DFT results

Compound  Symmetry  System  Method  Result  expt.
Hg5S3Se2  R3m, rhombohedral  under biaxial strain of -1% in the (0001) plane  PBEsol  length of lattice vector a 4.187 Å; cell parameter along the c axis 52.40 Å; crystal density 7.871 g cm⁻³; ⟨dNN⟩ 2.568 Å; minimum first-shell distance around Se 2.628 Å; longest Se–neighbour distance in the first coordination sphere 2.651 Å  -
Hf3TiW8  R3m, rhombohedral  +1.6% [0001] uniaxial strain  PBE  length of lattice vector a 5.338 Å; cell parameter along the c axis 26.70 Å; crystal density 15.53 g cm⁻³; ⟨dNN⟩ 2.828 Å; minimum first-shell distance around W 2.666 Å; longest W–neighbour distance in the first coordination sphere 2.717 Å  -
SrNi2Ge2O7  Cmcm, orthorhombic  -  PBE+U  length of lattice vector a 13.18 Å; lattice parameter b 7.695 Å; cell parameter along the c axis 6.952 Å  -
CdPbSe2  P4/mmm, tetragonal  under an applied pressure of 4 GPa  PBE  length of lattice vector a 4.150 Å; cell parameter along the c axis 5.851 Å; crystal density 7.869 g cm⁻³; ⟨dNN⟩ 2.925 Å; Se-site bond length averaged over the 6 nearest neighbours 2.932 Å  -
Mg2PdZn  P4/mmm  -0.5% uniaxial strain along [001]  PBEsol  length of lattice vector a 3.214 Å; cell parameter along the c axis 6.302 Å; crystal density 5.620 g cm⁻³; ⟨dNN⟩ 2.743 Å; minimum first-shell distance around Pd 2.719 Å; longest Pd–neighbour distance in the first coordination sphere 2.719 Å  -
Ta3NiSi4  Pm, monoclinic  under biaxial strain of -4.5% in the (001) plane  PBEsol  length of lattice vector a 4.676 Å; lattice parameter b 3.575 Å; cell parameter along the c axis 6.954 Å; crystal density 10.40 g cm⁻³; ⟨dNN⟩ 2.345 Å; minimum first-shell distance around Ni 2.156 Å  -
In2NP  R3m  -  PBE  length of lattice vector a 3.880 Å; cell parameter along the c axis 38.56 Å; crystal density 5.441 g cm⁻³; ⟨dNN⟩ 2.315 Å; minimum first-shell distance around N 2.185 Å; longest N–neighbour distance in the first coordination sphere 2.320 Å  -
Ta3Co2Ga6  Pmmn, orthorhombic  -  PBE  length of lattice vector a 5.176 Å; lattice parameter b 8.362 Å; cell parameter along the c axis 7.589 Å  -
Hf2ZrTiO8  C2/m, monoclinic  under biaxial strain of -2.25% in the (001) plane  PBE  length of lattice vector a 9.384 Å; lattice parameter b 6.212 Å; cell parameter along the c axis 4.956 Å; crystal density 7.173 g cm⁻³; ⟨dNN⟩ 2.014 Å; minimum first-shell distance around Hf 2.050 Å  -
MoReTe4  P-6m2, hexagonal  under an applied pressure of 1.5 GPa  rVV10  length of lattice vector a 3.627 Å; cell parameter along the c axis 13.62 Å; crystal density 8.486 g cm⁻³; ⟨dNN⟩ 2.744 Å; minimum first-shell distance around Te 2.721 Å; longest Te–neighbour distance in the first coordination sphere 2.766 Å  -
Gd4IrGa12  Im-3m, cubic  -  PBE+U  length of lattice vector a 8.687 Å  -
BaPd2PAs  P4mm, tetragonal  -  PBEsol  length of lattice vector a 4.273 Å; cell parameter along the c axis 5.691 Å; crystal density 7.288 g cm⁻³; ⟨dNN⟩ 2.623 Å  -
NaAgClBr  R3m, rhombohedral  -  PBE  length of lattice vector a 4.145 Å; cell parameter along the c axis 19.70 Å; crystal density 4.184 g cm⁻³; ⟨dNN⟩ 2.850 Å  -
CuCo5O6  P3m1, trigonal  under an applied pressure of 8 GPa  PBE  length of lattice vector a 3.111 Å; cell parameter along the c axis 15.66 Å; crystal density 5.745 g cm⁻³; ⟨dNN⟩ 1.908 Å; Cu-site bond length averaged over the 4 nearest neighbours 1.960 Å  -
NbWS2Se2  P3m1, trigonal  under biaxial strain of -0.8% in the (0001) plane  PBE+D3(BJ)  length of lattice vector a 3.260 Å; cell parameter along the c axis 12.33 Å; crystal density 7.298 g cm⁻³; ⟨dNN⟩ 2.473 Å; minimum first-shell distance around Se 2.541 Å; longest Se–neighbour distance in the first coordination sphere 2.577 Å  -
Mn2Fe2PtNi3  Amm2, orthorhombic  +0.5% [100] uniaxial strain  PBEsol  length of lattice vector a 2.643 Å; lattice parameter b 13.92 Å; cell parameter along the c axis 5.166 Å; crystal density 10.36 g cm⁻³; ⟨dNN⟩ 2.496 Å; minimum first-shell distance around Mn 2.487 Å  -
BePbF4  Pnma  -  rev-vdW-DF2  length of lattice vector a 8.953 Å; lattice parameter b 5.366 Å; cell parameter along the c axis 7.234 Å; crystal density 5.586 g cm⁻³; ⟨dNN⟩ 1.685 Å  a = 8.435, b = 5.341, c = 6.875 Å (diffraction, on the paper's own axes)
In5GaN6  P3m1, trigonal  -1% [0001] uniaxial strain  PBE  length of lattice vector a 3.533 Å; cell parameter along the c axis 16.99 Å; crystal density 6.579 g cm⁻³; ⟨dNN⟩ 2.123 Å; minimum first-shell distance around In 2.158 Å; longest In–neighbour distance in the first coordination sphere 2.198 Å  -
TaNbVN3  P3m1  at 6 GPa  PBEsol  length of lattice vector a 2.885 Å; cell parameter along the c axis 16.05 Å; crystal density 10.54 g cm⁻³; ⟨dNN⟩ 2.127 Å; minimum first-shell distance around N 2.070 Å; longest N–neighbour distance in the first coordination sphere 2.177 Å  -
Co3VPO8  C2/m, monoclinic  -  PBE+U  length of lattice vector a 11.47 Å; lattice parameter b 6.018 Å; cell parameter along the c axis 8.193 Å; interaxial angle β in the conventional cell 90.40 °  -
HfSnO4  P21/c, monoclinic  +3% [001] uniaxial strain  PBEsol  length of lattice vector a 5.821 Å; lattice parameter b 4.700 Å; cell parameter along the c axis 5.935 Å; crystal density 8.058 g cm⁻³; ⟨dNN⟩ 2.070 Å; minimum first-shell distance around Hf 2.078 Å  -
InAlO3  R3c, rhombohedral  -  PBEsol  length of lattice vector a 5.150 Å; cell parameter along the c axis 13.34 Å; crystal density 6.172 g cm⁻³; ⟨dNN⟩ 1.935 Å; minimum first-shell distance around In 2.105 Å; longest In–neighbour distance in the first coordination sphere 2.285 Å  -
Sc2Ge2Te5  P-3m1  -2.4% uniaxial strain along [0001]  rev-vdW-DF2  length of lattice vector a 4.192 Å; cell parameter along the c axis 16.65 Å; crystal density 5.721 g cm⁻³; ⟨dNN⟩ 2.911 Å; minimum first-shell distance around Ge 2.955 Å; longest Ge–neighbour distance in the first coordination sphere 2.986 Å  -
In2Al3BN6  Cm, monoclinic  -  r2SCAN  length of lattice vector a 11.81 Å; lattice parameter b 3.147 Å; cell parameter along the c axis 7.367 Å; crystal density 5.060 g cm⁻³; ⟨dNN⟩ 1.822 Å; interaxial angle β in the conventional cell 103.6 °  -